GeSi2N4 (Pm, no. 6) (-3% [001] uniaxial strain, lateral dimensions fixed) was studied in r²SCAN+D3(BJ), where its computed minimum vertical band gap equals 4.257 eV. Within PBE0, Cd2HgSSe2 (I-4m2) is found to have a computed minimum vertical band gap of 1.576 eV. β-NaFeO2-type magnesium silicon nitride was studied in DFT (PBE), where its computed minimum vertical band gap equals 4.293 eV. As measured, MgSiN2 (Pna21) has a smallest direct gap of 6.35 eV (film, optical transmittance). ZnCd3S2Se2 (P3m1, no. 156) was studied in HSE06@PBE, where its computed minimum vertical band gap equals 1.714 eV. Within HSE06@PBE, KNaSbNbO6 (Pmmm, no. 47) is found to have a computed minimum vertical band gap of 3.846 eV. Within HSE06 hybrid DFT, cadmium(II) sulfide (CdS) (P63mc, no. 186) is found to have a computed minimum vertical band gap of 2.129 eV. As measured, CdS (sphalerite, F-43m) has a band gap of 2.42 eV (298 K). GaN5O14 (I-4) (at 4.5 GPa) was studied in rev-vdW-DF2, where its computed minimum vertical band gap equals 1.886 eV. Hf3ZrS3Se5 (P3m1, no. 156) ((0001) plane strained biaxially by +3.6%) was studied in LAK, where its computed minimum vertical band gap equals 1.482 eV. Within TPSS, AgLiTa2O6 (R3, no. 146) (fixed NaLiTa2O6 cell) is found to have a computed minimum vertical band gap of 2.467 eV. InAl5P6 (Cm, no. 8) was studied in HSE06@PBE, where its computed minimum vertical band gap equals 2.640 eV. ordered WS1.5Se0.5 (P-3m1, no. 164) was studied in optB88-vdW, where its computed minimum vertical band gap equals 1.736 eV. SnGeSb4Te8 (C2/m, no. 12) was studied in HSE06@PBE (remark: doubtful: the step to a band edge, which was taken from another method's bands, may not hold here), where its computed minimum vertical band gap equals 0.345 eV. Within optB88-vdW, Mo4S7Se (P3m1) (-1.5% biaxial strain in the (0001) plane) is found to have a computed minimum vertical band gap of 1.453 eV. Ge3S2Se (P-3m1) was studied in PBE0@PBE (remark: doubtful: the step to a band edge, which was taken from another method's bands, may not hold here), where its computed minimum vertical band gap equals 0.296 eV. Mg2SnSiAs4 (I-4, no. 82) ((110) plane strained biaxially by -1%) was studied in mBJ, where its computed minimum vertical band gap equals 1.861 eV. La2ScAlO6 (I4/m, no. 87) (+2% [100] uniaxial strain, lateral dimensions fixed) was studied in DFT (PBEsol), where its computed minimum vertical band gap equals 3.521 eV. Within r2SCAN meta-GGA, In6P5As (Pmm2, no. 25) is found to have a computed minimum vertical band gap of 0.645 eV. Within GW (G0W0 from PBEsol), α-quartz silicon dioxide (P3121, no. 152) ((0001) plane strained biaxially by -1.5%) is found to have a computed minimum vertical band gap of 8.974 eV. In the lab, unstrained SiO2 (P42/mnm) shows an optical gap of 8.75 eV (single crystal, 290 K, optical absorption threshold). Within HSEsol, ScPb2NbO6 (Amm2) (-0.5% biaxial strain in the (001) plane) is found to have a computed minimum vertical band gap of 3.792 eV. In experiments on unstrained ScPb2NbO6 (alloy, Pm-3m), the band gap is 3.2 eV (optical absorption edge). CdZnSSe (P3m1) was studied in DFT-LDA, where its computed minimum vertical band gap equals 0.469 eV. As measured, Cd0.5Zn0.5S0.5Se0.5 (wurtzite, P63mc) has a band gap of 2.45 eV (film, 300 K, optical transmission). Within HSE06@PBE, zincblende gallium(III) nitride is found to have a computed minimum vertical band gap of 3.022 eV. Experimentally, it has a band gap of 3.3 eV (zincblende, 0 K). Within optB88-vdW, ordered GaTe0.5Se0.5 (P-3m1, no. 164) is found to have a computed minimum vertical band gap of 0.264 eV. As measured, GaTe0.5Se0.5 (alloy, monoclinic, C2/m) has a band gap of 1.8 eV (nanostructure, photoluminescence). Within PBE0, K3ClI2 (P-3m1, no. 164) ((11-20) plane strained biaxially by +1.2%) is found to have a computed minimum vertical band gap of 5.422 eV. Within GW (G0W0 from PBEsol), AlB3As4 (P-43m) is found to have a computed minimum vertical band gap of 1.333 eV.